Simulation summary

VSi3 in #139 by r2SCAN meta-GGA => density of states within about 0.2 eV of the Fermi level 0.686 states/eV per atom
AlB2-type yttrium diboride in #191 by GGA-PBEsol => bulk modulus 173 GPa
BeHg3S4 in #215 by GGA-PBEsol => volume 22.1 Å³ per atom
AlB2-type LuB2 in P6/mmm by PET-OMAD-S (machine-learned potential) => bulk modulus 178 GPa
MgZnO2 in #123, +2.4% biaxial strain parallel to (001) by MS2 => hole mass (harmonic mean over directions) 0.740 m_e, energy relative to the unstrained cell 8.727 meV/atom, mean in-plane stress, positive in tension 5.726 GPa
TiMo2 in I4/mmm by r2SCAN meta-GGA => volume 15.7 Å³ per atom
LiPN2 in #122 by GGA-PBEsol => shear modulus (Hill average) 97.99 GPa, Young's modulus (Hill average) 237.7 GPa, elastic constant C11 262.7 GPa, elastic constant C12 24.99 GPa, elastic constant C13 117.1 GPa
TaSiN2 in P3m1 by GGA-PBEsol => density of states within about 0.2 eV of the Fermi level 0.687 states/eV per atom, mean Fermi velocity 2.082 10⁵ m/s, shear modulus (Hill average) 133.7 GPa, Young's modulus (Hill average) 342.1 GPa, elastic constant C11 447.9 GPa, elastic constant C12 154.4 GPa
TiTaNbC3 in #107 by GGA-PBEsol => elastic constant C33 683.7 GPa, elastic constant C44 188.0 GPa, Drude plasma energy (mean over directions) 6.465 eV, Drude plasma energy (in the basal plane) 6.446 eV, Drude plasma energy (along c) 6.503 eV, resistivity times mean free path, ρλ (mean over directions) 8.752 10⁻¹⁶ Ω m²
TaNbN2 in #187 by DFT-LDA => volume 10.5 Å³ per atom
CsCl-type YZn by rVV10 (remark: without LO-TO splitting) => top optical phonon 142 cm⁻¹
InAl2Sb3 in #119 by GGA-PBEsol => lowest optical phonon at the zone centre (negative if imaginary) 44.53 cm⁻¹, mean lattice thermal conductivity at 300 K 12.44 W/(m K), lattice thermal conductivity across the c axis at 300 K 14.22 W/(m K), mean lattice thermal conductivity at 300 K with a single isotope of each element 12.55 W/(m K)
zinc-blende boron monoarsenide, +2.4% biaxial strain parallel to (001) by GGA-PBEsol => hole mass (harmonic mean over directions) 0.214 m_e, shear modulus (Hill average) 120.7 GPa, Young's modulus (Hill average) 272.1 GPa, energy relative to the unstrained cell 14.35 meV/atom, mean in-plane stress, positive in tension 6.831 GPa [experimental value: unstrained BAs (cubic, F-43m): Young's modulus = 388 GPa (single crystal); unstrained BAs (zincblende, F-43m): shear modulus = 128 GPa (single crystal, averaged)]
potassium palladium(II) chloride (K2PdCl4) in #123 by GGA-PBEsol => volume 28.6 Å³ per atom [experimental value: volume = 28.77 Å³/atom (diffraction)]
phi-AgIn2 in #140, +1% equibiaxial strain in (001), other strain components zero by GGA-PBEsol => mean distance to the nearest neighbour 2.907 Å, shortest distance from Ag to its first shell of neighbours 2.800 Å, longest distance from Ag to its first shell of neighbours 2.961 Å
dilithium cyanamide (Li2CN2) in #139, uniaxial [001] strain of -1% by GGA-PBE => volume 12.1 Å³ per atom [experimental value: unstrained Li2CN2 (I4/mmm): volume = 11.78 Å³/atom (diffraction)]